DFT results

Formula	Symmetry	Case	Theory	Remark	Result	measured
SbPbO2	P63/mmc, no. 194	-	MACE-MPA-0 (machine-learned potential)	without LO-TO splitting	highest zone-center phonon 434 cm⁻¹	-
FePS3 (iron phosphorus trisulfide)	C2/m, no. 12	+0.75% biaxial strain in the (001) plane	rVV10	-	volume 19.9 Å³ per atom	unstrained FePS3 (C2/m): volume = 19.73 Å³/atom (diffraction)